orthorhombic Al<sub>2</sub>B<sub>3</sub>N<sub>4</sub>P [Imm2, no. 44], Si<sub>B</sub> center (site 1 of 3), 16.7% Si by GGA-PBE => calculated largest gap near E<sub>F</sub> 0.628 eV, calculated energy of the lowest unoccupied state relative to the highest occupied state 0.000 eV
GaAl5As6 [Pmm2], C substituting for As (site 1 of 4), 1 in 12 by r2SCAN meta-GGA => calculated largest gap near E<sub>F</sub> 1.466 eV, calculated energy of the lowest unoccupied state relative to the highest occupied state 0.000 eV
alpha-Si3N4 [P31c], S substituting for N (site 3 of 4), 1 in 16 by HSE06@PBE => calculated largest gap near E<sub>F</sub> 2.840 eV, calculated energy of the lowest unoccupied state relative to the highest occupied state 1.471 eV, M<sub>tot</sub> per cell 1 μB, largest atomic spin magnetic moment 0.187 μB; vs experiment: undoped Si3N4 (P31c): optical gap 5.6 eV (powder, diffuse reflectance edge)
Sc4InN5 [R-3m], neutral N vacancy (site 3 of 3), 30-atom cell by GGA-PBE => calculated largest gap near E<sub>F</sub> 0.811 eV, calculated energy of the lowest unoccupied state relative to the highest occupied state 0.000 eV